Calculated properties

tetragonal CaCu2As2 in P4/nmm by DFT (PBEsol) → formation energy -0.53 eV per atom
cubic TiCo7 in Fm-3m by r²SCAN+rVV10 (remark: doubtful) → density of states within about 0.4 eV of the Fermi level 0.649 states/eV per atom, spin polarisation near the Fermi level -60.83 %, largest spin moment on one atom 2.023 μB
tetragonal AuAg4 in I4/m by WC+SOC → theoretical band gap 0.00 eV
monoclinic Ta3Mo3C4N2 in P2 by OFR2 (remark: doubtful: it includes the strain energy of another functional's geometry) → formation energy -0.62 eV per atom
orthorhombic Pt5ZnAl2 in Cmmm by DFT (PBEsol) → density of states within about 0.4 eV of the Fermi level 0.204 states/eV per atom
tetragonal Mn2RuZnN in P4/mmm, neutral Ru monovacancy, supercell size: 40 atoms, reference: pure elements by SevenNet-l3i5 (machine-learned potential) → formation energy -0.08 eV
hexagonal NbFeB4 in P6/mmm by HSE06 hybrid DFT → density of states within about 0.4 eV of the Fermi level 0.226 states/eV per atom
ScNiGa2 in Cmcm, (010) surface, 18.9 Å film by HSE06 hybrid DFT (remark: doubtful: it includes the strain energy of another functional's geometry) → surface energy 1.50 J/m²
orthorhombic LaIrGe2 in Cmcm by PET-OMAD-S (machine-learned potential) → volume 20.5 Å³ per atom
CsGeTaS5 in P-1, (010) surface, 13.2 Å film by DFT (PBEsol) → theoretical smallest direct gap 0.993 eV
tetragonal Ti5WZn2 in I4/mmm, (100) face, 11.3 Å slab by DFT (PBEsol) → density of states within about 0.2 eV of the Fermi level 1.435 states/eV per atom
orthorhombic Zr2Al3 in Fdd2, (100) face, 11.9 Å slab by N12 → theoretical band gap 0.00 eV
tetragonal Pd4CuAl3 in P4/mmm, (110) face, 6.4 Å slab by HSE06 hybrid DFT (remark: doubtful: it includes the strain energy of another functional's geometry) → surface energy 1.33 J/m²
KTlInF7 in Amm2 by PET-MAD-S 1.6 (machine-learned potential) (remark: doubtful: the cell and its end members may not have kept one structure) → energy of mixing from KTl2F7 and KIn2F7 in the Cmmm structure 4.313 meV/atom
fluorite-type PtAl2 in Fm-3m by AM05 → density of states within about 0.4 eV of the Fermi level 0.387 states/eV per atom
hexagonal Bi2Si3O9 in P63/m, Ge substituting for O (next to 2 Si), 1/18 substitution by SevenNet-0 (machine-learned potential) (remark: doubtful) → substitution energy 6.59 eV
stishovite (SiO2), C substituting for Si, 1/16 substitution by HSE06 hybrid DFT → theoretical widest gap near the Fermi level 4.870 eV, theoretical gap between filled and empty levels 4.870 eV [measured: undoped SiO2 (P42/mnm): optical gap 8.75 eV (single crystal, 290 K, optical absorption threshold)]
tetragonal Fe3Co2 in I4/mmm, (001) face, 7.0 Å slab by r2SCAN meta-GGA → density of states within about 0.2 eV of the Fermi level 0.922 states/eV per atom, spin polarisation near the Fermi level -67.91 %, largest spin moment on one atom 3.200 μB
orthorhombic LiLa2O3H in Immm, (010) face, 7.5 Å slab by r2SCAN meta-GGA → electron affinity 1.25 eV
hexagonal Ru2B3 in P63/mmc, Pd substituting for Ru, 1/16 substitution by HSE06 hybrid DFT (remark: doubtful: the cell isn't fully relaxed) → density of states within about 0.4 eV of the Fermi level 0.147 states/eV per atom
tetragonal ZrIr2Pd in P4/mmm, W substituting for Zr, 1/8 substitution by optB88-vdW (remark: doubtful: it includes the strain energy of another functional's geometry) → substitution energy 2.10 eV
tetragonal MoNiCu2 in P4mm, (110) face, 9.1 Å slab by MS-PBEl → work function 4.30 eV
orthorhombic Ca2Bi2O7 in Imma by DFT (PBEsol) → mean electron effective mass 0.25 electron masses
rhombohedral Pt4CuAl7 in R3m, neutral O at an interstitial site, supercell size: 48 atoms, reference: pure elements by DFT (PBEsol) → formation energy -1.55 eV